antiperovskite Fe3PdN by DFT (LDA) -> N(E) within ~0.2 eV of E_F 1.008 states/eV per atom, spin polarisation in the vicinity of the Fermi level -53.63 %, largest atomic spin magnetic moment 2.402 Bohr magnetons
VB in Fm-3m by DFT (LDA) -> average volume per atom 9.3 Å^3/atom [lab value: VB (Cmcm): volume 9.16 Å³/atom (295 K, diffraction)]
wurtzite ZnS in P63mc by PBEsol+U -> calculated smallest valence-to-conduction band gap at the same k-point 2.891 eV [lab value: band gap 3.91 eV (2H, 2 K, gap at Gamma)]
CaSnZnO3 in P4mm by DFT (LDA) (remark: doubtful: the gap is so narrow that the bands may be crossed or inverted) -> calculated smallest valence-to-conduction band gap at the same k-point 0.504 eV
Pb4SSeTe2 in Pmm2, +0.8% biaxial strain in the (001) plane by DFT-r2SCAN (remark: doubtful: the result may have an error that comes from the set-up or the analysis) -> conduction-band effective mass 0.19 m_0
VSnSe3S, atomically thin sheet, -1.6% biaxial strain in its plane by DFT-PBEsol -> magnetization M 0.09 μB per atom
rock-salt NaCl in Fm-3m by DFT-r2SCAN -> melting temperature 1042 K [lab value: melting point 1074 K (CRC Handbook value)]
SiC in C2/c by DFT-PBEsol -> calculated VBM–CBM gap 0.00 eV [lab value: SiC (4H): band gap 3.2 eV (approximate value)]